Simulation summary

Q: What does DFT (PBE) give for wurtzite indium nitride?
A: The volume per atom is 16.1 Å3/atom.
Experimentally, it has a volume of 15.39 Å³/atom (diffraction).

Q: What does DFT (PBEsol) give for CeIrSi3 (space group I4mm) (remark: doubtful)?
A: The density of states within about 0.2 eV of the Fermi energy is 1.101 states/eV per atom and the spin polarisation near the Fermi level is 36.17 %.

Task: estimate the revPBE result for TiVO4 (space group P-42_1m) (+2% axial strain in the [110] direction).
Answer: magnetic moment per atom 0.17 μ_B/atom

Q: What does DFT (PBEsol) give for BaY2MnO5 (space group Immm) (+1.6% uniaxial strain along [100], other dimensions held)?
A: The mean nearest-neighbour (NN) spacing is 2.213 Å, the min. Y–1NN distance is 2.217 Å and the maximum first-shell bond length around yttrium is 2.437 Å.

Q: What does MACE-MPA-0 (machine-learned potential) give for TiNiGeSi (space group Pm) (biaxial ε∥ = -0.8%, (001) plane)?
A: The energy difference ΔE with respect to the unstrained lattice is 0.877 meV atom⁻¹ and the average in-plane stress (tensile positive) is -1.231 GPa.

Q: What does r2SCAN meta-GGA give for Sc5InAlN7 (space group Cm) (-1.6% biaxial strain in the (001) plane)?
A: The lattice parameter a is 13.58 Å, the b-axis length is 3.120 Å, the length of lattice vector c is 7.800 Å, the ρ_calc is 5.032 g/cm3, the mean nearest-neighbour (NN) spacing is 2.168 Å and the min. Al–1NN distance is 2.131 Å.

Q: What does DFT (PBEsol) give for Al4PbSi (space group R3m)?
A: The heat of formation is 0.26 eV/atom.

Q: What does DFT (PBEsol) give for RbScTi2O6 (space group I-42m) (at 5 GPa)?
A: The calculated energy band gap is 2.02 eV.

Task: estimate the DFT (PBEsol) result for ordered Sn0.5Ge0.5Se0.5Te0.5 (space group P4/mmm).
Answer: bulk modulus K 52 GPa

Q: What does DFT (PBE) give for MgZr11Si8 (space group P4/m) (in the unit cell of MgTi11Si8)?
A: The mean nearest-neighbour (NN) spacing is 2.485 Å and the average distance from the Zr site to its first coordination shell is 2.681 Å.

Task: estimate the DFT-LDA result for strontium peroxide (space group Fm-3m) (at 4 GPa) (remark: doubtful: a missing or small moment may come from starting with too little spin, or none).
Answer: density of states within about 0.2 eV of the Fermi energy 2.356 states/eV per atom, Fermi-surface average of vF 1.656 10⁵ m/s and ΔH relative to I4/mmm 894.4 meV atom⁻¹

Q: What does DFT-LDA give for ordered Ga0.875Al0.125P0.375As0.625 (space group Cm) (+3% axial strain in the [001] direction)?
A: The calculated smallest direct gap is 0.425 eV.

Q: What does PBE+D3(BJ) give for tellurium (space group C2/m)?
A: The Debye temperature from elastic wave velocities is 132.6 K.
In the lab, Te (P3121) shows a Debye temperature of 153 K (low-temperature value).

Task: estimate the rVV10 result for ZrSn3Se8 (space group P-3m1) (+0.75% biaxial strain in the (0001) plane).
Answer: perpendicular strain ε⊥ along the (0001) normal -0.714 %

Task: estimate the r2SCAN meta-GGA result for Mg2VO4 (space group I4_1/amd).
Answer: largest atomic spin magnetic moment 0.970 μB

Q: What does DFT (PBEsol) give for WMoSiN (space group Pmm2)?
A: The density of states within about 0.2 eV of the Fermi energy is 0.433 states/eV per atom and the Fermi-surface average of vF is 3.721 10⁵ m/s.